Calculations on C14H14N4O4 in P-1, No. 2 (ε_biax = -1.5% in the (001) plane) with rVV10 yield a volume of 9.1 Å³/atom. In the lab, unstrained C14H14N4O4 (P-1) shows a volume of 9.93 Å³/atom (298 K, diffraction). With PET-OMat-S (machine-learned potential), we obtain for Ti2IrPtNi2Ga2 in P-4m2, No. 115 a lowest optical phonon at the zone centre (negative if imaginary) of -64.70 cm⁻¹. Calculations on Pb2ScBiO6 in Fm-3m with PBEsol yield a calculated band gap of 1.93 eV. Calculations on Zr15Ru in Pm-3m, No. 221 with PET-OMat-S (machine-learned potential) yield a shear modulus (Hill average) of 21.54 GPa, a Young's modulus (Hill average) of 59.53 GPa, an elastic constant C11 of 105.9 GPa, an elastic constant C12 of 72.85 GPa, an elastic constant C44 of 25.73 GPa and a Poisson's ratio (Hill average) of 0.382. With HSEsol, we obtain for V3MoC4 in P4/mmm (on the lattice of V3CrC4) a bulk modulus of 479 GPa. With PBEsol, we obtain for Pb2SnS3 in Pmmn an energy of formation of -0.53 eV/atom. With HISS, we obtain for Ba3HfZr2Sb6 in C2/m, No. 12 a volume of 32.3 Å³/atom. With PBEsol, we obtain for RaMoF6 in R-3m, No. 166 a largest spin moment on one atom of 1.674 μB. Calculations on BeCdGe2As4 in I-4, No. 82 with MACE-MPA-0 (machine-learned potential) yield a lowest optical phonon at the zone centre (negative if imaginary) of 63.57 cm⁻¹. Calculations on TiAl7 in Fm-3m, No. 225 with WC yield a density of states within about 0.2 eV of the Fermi level of 0.651 states/eV per atom. Calculations on Mg2ScZn in I4/mmm with LDA yield a density of states within about 0.2 eV of the Fermi level of 0.468 states/eV per atom. With optPBE-vdW, we obtain for Fe3Se4 in Fd-3m, No. 227 (remark: not the ground state) a density of states within about 0.4 eV of the Fermi level of 1.212 states/eV per atom, a spin polarisation near the Fermi level of -64.32 % and a largest spin moment on one atom of 2.460 μB. Experiment gives Fe3Se4 (monoclinic, pseudo NiAs type, C2/m) an ordered moment of 2.27 μB (powder, for Fe, 4.2 K, Fe(2) site, 4(i), neutron diffraction). Calculations on ZrGe in Pnma (at 8 GPa) with optB86b-vdW yield a volume of 17.9 Å³/atom. Calculations on Cu4In3Sn3 in P3m1, No. 156 with MACE-MPA-0 (machine-learned potential) yield an energy of formation of 0.01 eV/atom. Calculations on CeAgAuGa2 in P4/nmm, No. 129 with r²SCAN yield a density of states within about 0.2 eV of the Fermi level of 0.635 states/eV per atom, a spin polarisation near the Fermi level of 19.39 % and a largest spin moment on one atom of 0.987 μB. With r²SCAN, we obtain for A15 V3Ge in Pm-3n, No. 223 (uniaxial [110] strain of +0.5%) a density of states within about 0.2 eV of the Fermi level of 1.407 states/eV per atom, an energy relative to the unstrained cell of 0.064 meV/atom and a uniaxial stress, positive in tension of 0.579 GPa. With vdW-DF2, we obtain for CoPtNi2Ge2 in P4mm, No. 99 a density of states within about 0.2 eV of the Fermi level of 0.712 states/eV per atom. With mBJ, we obtain for scheelite SrWO4 in I4_1/a, No. 88 (uniaxially strained by +3% along [110], zero transverse strain) a calculated band gap of 5.50 eV. With PBEsol, we obtain for BaZrN2 in R-3m, No. 166 (ε_biax = +1.6% in the (10-10) plane) a volume of 15.9 Å³/atom. Calculations on Ti3Nb2V2N7 in R3m, No. 160 (at a pressure of 20 GPa) with r²SCAN yield a volume of 9.1 Å³/atom. With r²SCAN, we obtain for orthoenstatite-type MgGeO3 a mean electron mass of 0.39 m_e. With MACE-MPA-0 (machine-learned potential), we obtain for Pt5Ag3 in R-3m, No. 166 (remark: without LO-TO splitting) a top optical phonon of 201 cm-1. With MACE-MPA-0 (machine-learned potential), we obtain for Cu2Pd5 in C2/m, No. 12 a volume of 14.6 Å³/atom. Calculations on ordered Mg0.25Zn0.75Se in P3m1, No. 156 with LDA+U yield a volume of 22.6 Å³/atom.